Simulation summary

crystal	space group	system	functional	remark	result	experimental value
Nb6K4O17	#33	-	PBEsol	-	V/N 15.5 Å3/atom	volume 15.55 Å³/atom (diffraction)
perovskite NiKF3	-	-	LDA	in its own antiferromagnetic order	magnetic moment 0.00 Bohr magnetons per atom	-
ErCl3	#12	-	B3LYP	it relaxed far from the starting structure; 4f levels left out	computed E_g 7.01 eV	-
NaCl-type ThS	-	-	optB88-vdW	-	unit-cell edge length a 5.731 Å	a = 5.68 Å (rock-salt)
C15 TaCo2	Fd-3m	-	r2SCAN0	-	E_f -0.08 eV atom⁻¹	-
hübnerite (WMnO4)	-	-	RPBE	-	unit-cell edge length a 4.869 Å; unit cell dimension b 5.933 Å; unit-cell edge length c 5.046 Å; angle between the a and c axes 91.32 °	a = 4.83, b = 5.76, c = 4.994 Å (X-ray diffraction, on the paper's own axes)
γ-Ni2SiO4	-	-	PBE+D3	D3 may have made this false; in its own antiferromagnetic order	magnetic moment 0.00 Bohr magnetons per atom	-
inverse Heusler Fe2CoSi	F-43m	-	BEEF-vdW	-	magnetic moment 1.26 Bohr magnetons per atom	saturation moment per atom 1.3 μB (polycrystal, 1.8 K, SQUID magnetometry)
GaLiS2	#33	-	PBEsol	-	unit-cell edge length a 6.503 Å; unit cell dimension b 7.838 Å; unit-cell edge length c 6.210 Å	a = 6.516, b = 7.864, c = 6.221 Å (powder X-ray diffraction, on the paper's own axes)
zinc-blende ZnTe	-	-	LDA	of the electrons alone, at long wavelengths	refractive index 3.02; optical anisotropy Δn 0.000	refractive index 3.06 (zincblende, single crystal, at 589 nm, 298 K)
grossular (Al2Ca3Si3O12)	-	-	r2SCAN	-	elastic constant C44 105 GPa; elastic constant C66 105 GPa	C44 102.9 GPa (grossular garnet, single crystal, 300 K)
Mn2ZnAs2	P-3m1	on the r2SCAN structure	PBEsol with ACBN0's U's	-	computed E_g 0.80 eV	-
hcp Co	-	-	revTPSS	-	spin magnetic moment of Co 1.69 Bohr magnetons	ordered moment 1.71 μB (powder, for Co)
ceria (CeO2)	Fm-3m	-	RPBE	-	K_0 160 GPa	bulk modulus 220 GPa (fluorite)
Yb2Ti2O7	Fd-3m	-	optB86b-vdW	-	magnetic moment 0.18 Bohr magnetons per atom	-
TiCu3LiS4	#215	-	revPBE+D3	-	unit-cell edge length a 5.353 Å	a = 5.506 Å (single crystal, 293 K, single-crystal X-ray diffraction)
Cr2K3P3S12	#14	-	revPBE	it relaxed far from the starting structure	V/N 31.7 Å3/atom	volume 26.15 Å³/atom (diffraction)
Rh2Gd	#227	-	HSE06	-	E_f -0.80 eV atom⁻¹	formation enthalpy -196 kJ/mol (give or take 0.017, by direct synthesis calorimetry)
monoclinic CsH2PO4	#11	-	LAK	-	polycrystalline shear modulus G 10.8 GPa; polycrystalline Young's modulus E 28.5 GPa; Poisson's ratio (polycrystalline average) 0.324; elastic constant C11 83.1 GPa; elastic constant C12 18.7 GPa; elastic constant C13 11.7 GPa	-
Ta4CaO11	#182	using the r²SCAN-relaxed structure	DD-r2SCANH with spin-orbit coupling	-	computed direct gap E_g^dir 5.82 eV	band gap 4.4 eV (powder)
rock-salt NaCl	-	-	PBE0	without LO-TO splitting	highest Γ-point phonon frequency 158 cm⁻¹	NaCl (Fm-3m): highest zone-centre phonon 164 cm⁻¹ (film, far-infrared transmission)
D024 Pd3Zr	-	-	rVV10	-	unit-cell edge length a 5.732 Å; unit-cell edge length c 9.416 Å	a = 5.623, c = 9.254 Å (TiNi3 type)
alpha-P4S3	-	-	revPBE	it relaxed far from the starting structure	unit-cell edge length a 13.920 Å; unit cell dimension b 13.046 Å; unit-cell edge length c 18.388 Å	a = 10.456, b = 9.548, c = 13.625 Å (diffraction, on the paper's own axes)
Ce15B8N25	#167	-	r2SCAN	-	cohesion energy 6.37 eV atom⁻¹	-
W3Al2O12	#60	-	r2SCAN0	-	computed direct gap E_g^dir 7.45 eV	-
chalcopyrite SnCdAs2	#122	-	optB88-vdW	-	unit-cell edge length a 6.194 Å; unit-cell edge length c 12.151 Å	a = 6.093, c = 11.936 Å (chalcopyrite, 300 K)
α-quartz-type GaAsO4	#152	-	revPBE+D3, Reuss's bound, as under hydrostatic pressure	-	K_0 37 GPa	-
monoclinic CrSrO4	-	-	LAK	-	V/N 14.5 Å3/atom	volume 14.26 Å³/atom (diffraction)
hydrophilite (CaCl2)	-	-	SCAN	-	unit-cell edge length a 6.227 Å; unit cell dimension b 6.474 Å; unit-cell edge length c 4.139 Å	a = 6.261, b = 6.429, c = 4.167 Å (298 K, X-ray powder diffraction, on the paper's own axes)
spinel Cr2NiO4	#227	-	B3LYP	in its own antiferromagnetic order	magnetic moment 0.00 Bohr magnetons per atom	saturation moment per atom 0.043 μB (spinel)
AlCuTe2	#122	-	LAK	-	E_f -0.41 eV atom⁻¹	-
rock-salt EuSe	Fm-3m	-	BLYP	-	K_0 38 GPa	bulk modulus 48 GPa (cubic)